Simulation summary

We ran SCAN on Si_P in cubic Ga4As3P (P-43m) (1 of 4 replaced) (remark: doubtful: it includes the strain energy of another functional's geometry) and found that its substitution energy is 1.61 eV. We ran GGA-PBEsol on Pb_Al in cubic InAl3As4 (P-43m) (1 of 12 replaced) (remark: doubtful: it includes the strain energy of another functional's geometry) and found that its substitution energy is 1.88 eV. We ran RPBE on L12 LaPb3 (Pm-3m) (remark: doubtful) and found that its Fermi-surface average of vF is 4.956 10⁵ m/s. When a free-standing 2D crystal of WMoSe4 is calculated with HSE06 hybrid DFT, the valence band maximum below the vacuum level is 5.60 eV. We ran r2SCAN+D3(BJ) on a free-standing 2D crystal of monoclinic WMoS3Se (Cm) (layer count 2) and found that its theoretical min. direct gap is 1.319 eV. We ran LDA (VWN)+U on rhombohedral NiClI (R3m) and found that its electron effective mass m* is 1.69 m₀. We ran GGA-PBEsol on monoclinic Fe2Co5 (C2/m) and found that its a is 8.159 Å, its unit cell dimension b is 2.469 Å, its unit-cell parameter c is 7.460 Å, its D_calc is 9.030 g/cm³, its average distance from each atom to its closest neighbor is 2.441 Å and its angle between the a and c axes of the conventional cell is 95.92 deg. When neutral Ti_i in tetragonal TiAg (P4/nmm) (32 atoms per supercell) is calculated with DFT-LDA, the maximum host-atom displacement is 0.563 Å. When the (110) surface of tetragonal LaC2 (I4/mmm) (5.6 Å film) is calculated with GGA-PBE, the electronic density of states near the Fermi level (within about 0.2 eV) is 0.318 states/eV per atom. When O_Cl in tetragonal Pb2F2ClBr (P4mm) (1 of 4 replaced) is calculated with GGA-PBE, the theoretical widest gap in the density of states around EF is 2.844 eV and the theoretical energy gap between occupied and unoccupied states is 0.322 eV. When the (010) surface of MgCd2S3 (Imm2) (18.4 Å film) is calculated with PET-OMAD-S (machine-learned potential), the surface energy is 0.44 J m-2. We ran GGA-PBE on neutral V_Zn (site 1 of 3) in trigonal CdZn3S4 (P3m1) (32 atoms per supercell) (remark: doubtful: the moment doesn't fit the electron count, so bands are partly filled on this k-mesh) and found that its net magnetic moment of the simulation cell (spin only) is 1.643 Bohr magnetons and its largest local spin magnetic moment μ_spin is 0.180 Bohr magnetons. We ran GGA-PBEsol on a neutral H interstitial in wurtzite GaN (P63mc) (36-atom cell) and found that its maximum host-atom displacement is 0.421 Å. We ran RPBE on a (11-20)-oriented surface of rhombohedral GaBAs2 (R3m) (t_film = 5.5 Å) and found that its work function is 4.93 eV. When Se_N (next to 6 W) in trigonal Ta2W2CN3 (P3m1) (1 of 12 replaced) is calculated with GGA-PBE, the electronic density of states near the Fermi level (within about 0.4 eV) is 0.278 states/eV per atom. When Si4Ge3C (P-43m) is calculated with GGA-PBE, the volume is 18.4 Å³/atom. When CdTe is calculated with GGA-PBEsol, the volume is 34.4 Å³/atom. As measured, it has a volume of 34.01 Å³/atom (diffraction). When rhombohedral ScGaZnO4 (R3m) is calculated with DFT-LDA (remark: doubtful: it includes the strain energy of another functional's geometry), the E_f is -2.75 eV per atom. When Sr4Bi3 (I-43d) is calculated with DFT-LDA, the a is 9.903 Å. Experimentally, Sr4Bi3 (I-43d) has a = 10.101 Å (diffraction). When rhombohedral CoNiZrTiO6 (R3) is calculated with DFT-LDA (remark: doubtful: it includes the strain energy of another functional's geometry), the E_f is -2.42 eV per atom. When Sc_Ti in monoclinic TiNbGe4 (C2) (1 of 5 replaced) is calculated with PET-OMat-S (machine-learned potential), the substitution energy is -0.51 eV. When a (100)-oriented surface of monoclinic Nb2Mo3 (C2/m) (t_film = 13.0 Å) is calculated with r2SCAN+rVV10, the work function is 4.10 eV. We ran r2SCAN+D3(BJ) on Pt4S2Se3Te3 (P3m1) and found that its E_f is -0.40 eV per atom. We ran MS2 on neutral Se_Te (site 1 of 2) in a sheet of Al8Te4SeS3 (32-atom supercell, referenced to the pure elements) (remark: doubtful: it includes the strain energy of another functional's geometry) and found that its formation energy is -0.98 eV.